Benchmark for Cs3SnTe3 (C2/c)

Volume. Calculations give 45.69 Å³/atom with r²SCAN+rVV10 and 45.72 Å³/atom with HSEsol. Experiment gives 45.48 Å³/atom (223 K, diffraction).